Simulation summary

C4HN5 [P21/c], at 6 GPa by r2SCAN+D3(BJ) → volume 10 Å^3/atom [experiment: C4HN5 (P21/c) at ambient pressure: volume 12.52 Å³/atom (110 K, diffraction)]